{"formula": "Na2 S4 Si1 Sr1", "sg": "P-42c", "xc": "r2SCAN meta-GGA", "formation energy per atom [eV per atom]": -1.38}
{"formula": "MgZn2O3", "sg": "Cm", "xc": "DFT (PBE)", "formation energy per atom [eV per atom]": -1.85}
{"formula": "Ge1 O8 Si1 W2", "sg": "Imm2", "xc": "revTPSS", "formation energy per atom [eV per atom]": -1.83}
{"formula": "ZnNiTe2", "sg": "P-3m1", "xc": "DFT (PBE)", "remark": "doubtful: it includes the strain energy of another functional's geometry", "formation energy per atom [eV per atom]": -0.06}
{"formula": "Li5 O5 Ta1", "sg": "C2/m", "xc": "MACE-MPA-0 (machine-learned potential)", "formation energy per atom [eV per atom]": -2.46}
{"formula": "rutile tin dioxide", "sg": "P42/mnm", "xc": "LAK", "remark": "doubtful: it includes the strain energy of another functional's geometry", "formation energy per atom [eV per atom]": -2.00, "experiment": "formation enthalpy = -138.8 kcal/mol (rutile)"}
{"formula": "AuAg9InSn", "sg": "Pm", "xc": "DFT (PBE)", "remark": "doubtful: it includes the strain energy of another functional's geometry", "formation energy per atom [eV per atom]": 0.00}
{"formula": "In1 Li1 O1", "sg": "P4222", "xc": "MACE-MPA-0 (machine-learned potential)", "formation energy per atom [eV per atom]": -1.05}
{"formula": "Se4 Sn1 V1", "sg": "P3m1", "xc": "MACE-MPA-0 (machine-learned potential)", "remark": "doubtful: it includes the strain energy of another functional's geometry", "formation energy per atom [eV per atom]": -0.42}
{"formula": "Co2 O4 Ta1", "sg": "Imma", "xc": "DFT (PBE)", "formation energy per atom [eV per atom]": -1.51}
{"formula": "calcium selenate", "sg": "Cmcm", "xc": "MACE-MPA-0 (machine-learned potential)", "formation energy per atom [eV per atom]": -1.82, "experiment": "CaSeO4 (phase not stated): formation enthalpy = -1112.1 kJ/mol (powder, 298 K, solution calorimetry)"}
{"formula": "As1 Ga2 In2 Sb3", "sg": "Pm", "xc": "r2SCAN meta-GGA", "formation energy per atom [eV per atom]": -0.26}
{"formula": "Cu1 Sn3", "sg": "Pm-3m", "xc": "DFT (PBEsol)", "formation energy per atom [eV per atom]": 0.20}
{"formula": "cubic perovskite sodium antimonate", "xc": "DFT (PBE)", "formation energy per atom [eV per atom]": -1.47}
{"formula": "cubic strontium titanate", "xc": "DFT (PBEsol)", "formation energy per atom [eV per atom]": -3.24, "experiment": "formation enthalpy = -397 kcal/mol (perovskite, 298 K)"}
{"formula": "S2 Se2 Sn1 W1", "sg": "P-6m2", "xc": "rev-vdW-DF2", "formation energy per atom [eV per atom]": -0.33}
{"formula": "C1 Ti1 W1", "sg": "P3m1", "xc": "DFT (PBEsol)", "formation energy per atom [eV per atom]": -0.54}
{"formula": "Li1 P1 Se4 Zn1", "sg": "I-4", "xc": "PET-MAD-S 1.6 (machine-learned potential)", "formation energy per atom [eV per atom]": -0.63}
{"formula": "Ca1 Mn2 O4", "sg": "C2/c", "xc": "revTPSS", "remark": "doubtful: it includes the strain energy of another functional's geometry", "formation energy per atom [eV per atom]": -2.10}
{"formula": "BiSeS", "sg": "C2/m", "xc": "PBE+D3(BJ)", "formation energy per atom [eV per atom]": -0.37}
{"formula": "Cd1 Mg1 Ni4 O8", "sg": "F-43m", "xc": "DFT (PBE)", "remark": "doubtful: it includes the strain energy of another functional's geometry", "formation energy per atom [eV per atom]": -1.04}
{"formula": "Mg5 S4 Se1", "sg": "I4/mmm", "xc": "DFT (PBE)", "formation energy per atom [eV per atom]": -1.44}
{"formula": "Cd1 Cu2 F8 Zn1", "sg": "Cccm", "xc": "SevenNet-0 (machine-learned potential)", "formation energy per atom [eV per atom]": -1.82}
{"formula": "Co1 Pt1", "sg": "C2/m", "xc": "MACE-MPA-0 (machine-learned potential)", "formation energy per atom [eV per atom]": -0.07, "experiment": "Co1 Pt1 (P4/mmm): formation enthalpy = -25 kJ/mol (thermochemical compilation)"}